Calculated properties

CaMg3O4 (space group Cmmm) was studied in r2SCAN, where its volume equals 10.5 Å³/atom.
Within r2SCAN+rVV10, Gd2Cl3 (space group C2/m) is found to have a volume of 26.6 Å³/atom. When it is measured, the volume is 26.74 Å³/atom (diffraction).
alpha-cobalt metal (space group P6₃/mmc) was studied in r2SCAN, where its volume equals 10.6 Å³/atom. In experiments on it, the volume is 11.08 Å³/atom (diffraction).
chalcopyrite NaPN₂ (space group I4̄2d) was studied in r2SCAN, where its volume equals 10.7 Å³/atom. When it is measured, the volume is 10.78 Å³/atom (diffraction).
Ba6SnNb4O18 (space group R-3m) was studied in r2SCAN, where its volume equals 14.3 Å³/atom.
thallous fluoride (TlF) (space group Pbcm) was studied in r2SCAN+rVV10, where its volume equals 20.4 Å³/atom. As measured, TlF (Pbcm) has a volume of 21.68 Å³/atom (diffraction).
Within r2SCAN+rVV10, K₂SnSe₃ (space group P1̄) is found to have a volume of 32.5 Å³/atom.
Within r2SCAN, Sc₂(HPO₃)₃ (space group P6₃/m) is found to have a volume of 13.8 Å³/atom. Experiment gives it a volume of 13.52 Å³/atom (293 K, diffraction).
SrZn2As2 (space group P-3m1) was studied in r2SCAN, where its volume equals 22.4 Å³/atom.
Ba₅Ti₂N₆ (space group P1̄) was studied in r2SCAN, where its volume equals 20.1 Å³/atom.
Within r2SCAN, Nd2Zr2O7 (space group Fd-3m) is found to have a volume of 14.0 Å³/atom. Experimentally, it has a volume of 13.86 Å³/atom (diffraction).
titanium(III) oxybromide (TiOBr) (space group Pmmn) was studied in r2SCAN+U+rVV10, where its volume equals 18.9 Å³/atom. Experimentally, TiOBr (Pmmn) has a volume of 18.77 Å³/atom (diffraction).
Within r2SCAN, In₂Ga₄O₉ (space group P3̄c1) is found to have a volume of 10.6 Å³/atom.
NaWO3 (space group Pm-3m) was studied in r2SCAN, where its volume equals 11.7 Å³/atom. Experimentally, NaWO3 (Pm-3m) has a volume of 11.41 Å³/atom (diffraction).
Within r2SCAN+rVV10, Ba2Ca2P2Se (space group I4/mmm) is found to have a volume of 32.7 Å³/atom.
NdNi2As2 (space group P4/nmm) was studied in r2SCAN, where its volume equals 16.5 Å³/atom. In experiments on it, the volume is 16.15 Å³/atom (diffraction).